## B2 AgSc
DFT (PBE) results
volume: 20.3 Å³ per atom
measured: volume = 19.86 Å³/atom (diffraction)